Calculated properties

Q: What does GGA-PBEsol give for Ca2IrB [R3m, no. 160]?
A: The bulk modulus is 56 GPa.

Task: estimate the DSH result for GaSiO3 [P-31m, no. 162].
Answer: calculated smallest direct gap 7.000 eV

Q: What does HSE06 give for EuMn2Sb2 [P-3m1] (remark: not the ground state)?
A: The net magnetic moment is 3.4 μB per atom.

Task: estimate the GGA-PBEsol result for V2MoN3 [R32, no. 155].
Answer: volume 9 Å³ per atom

Q: What does WC give for Ba2SrCdS4 [Cmmm, no. 65]?
A: The hole mass (harmonic mean over directions) is 0.550 m_e.

Q: What does r²SCAN give for Mg3Cd3S4Te2 [P3m1] (on the lattice of Mg3Zn3S4Te2) (remark: without LO-TO splitting)?
A: The highest zone-center phonon frequency is 452 cm⁻¹.

Task: estimate the GGA-PBEsol result for WMnFeAl [F-43m, no. 216].
Answer: density of states within about 0.2 eV of the Fermi level 0.260 states/eV per atom, mean Fermi velocity 2.208 10⁵ m/s, shear modulus (Hill average) 150.6 GPa, Young's modulus (Hill average) 379.8 GPa, elastic constant C11 461.6 GPa and elastic constant C12 166.3 GPa

Q: What does r²SCAN+rVV10 give for Pt4TeS3 [Pm]?
A: The density of states within about 0.2 eV of the Fermi level is 0.431 states/eV per atom.

Task: estimate the GGA-PBEsol result for AuCu3 [I4/mmm].
Answer: resistivity at 300 K 3 μΩ cm
When AuCu3 (Pm-3m) is measured, the resistivity is 4.6 μΩ cm (ordered, slow cooled from 400 C, before irradiation).

Q: What does r²SCAN give for chalcopyrite CdGeP2 [I-42d, no. 122] (-1% uniaxial strain along [001])?
A: The calculated band gap is 1.3 eV.
Experiment gives unstrained CdGeP2 (I-42d) a band gap of 1.8 eV (0 K).

Q: What does r²SCAN give for R-Nb2O5 (-1% uniaxial strain along [001])?
A: The lattice constant a is 12.93 Å, the lattice constant b is 3.826 Å, the lattice constant c is 3.943 Å, the density is 4.525 g/cm³, the mean distance to the nearest neighbour is 1.858 Å and the shortest distance from Nb to its first shell of neighbours is 1.781 Å.
Experimentally, unstrained Nb2O5 (phase not stated) has a density of 4.55 g/cm³.

Task: estimate the evGW@r²SCAN result for wurtzite GaAs.
Answer: calculated band gap 1.5 eV
Experimentally, GaAs (zincblende, F-43m) has a band gap of 1.42 eV (300 K, spectroscopic ellipsometry).

Q: What does r²SCAN+rVV10 give for SnGeSe2 [Cm, no. 8]?
A: The calculated band gap is 1.1 eV.

Q: What does r²SCAN give for KAgC2 [P4/mmm, no. 123] (remark: without LO-TO splitting)?
A: The highest zone-center phonon frequency is 2014 cm⁻¹.
Experimentally, KAgC2 (P4/mmm) has a highest zone-centre phonon of 1963 cm⁻¹ (Raman).

Task: estimate the rMS-RPBEl result for CaCuBN [P4/nmm].
Answer: density of states within about 0.2 eV of the Fermi level 0.265 states/eV per atom

Task: estimate the OFR2 result for Ti3MoWAl [I4/mmm].
Answer: volume 16 Å³ per atom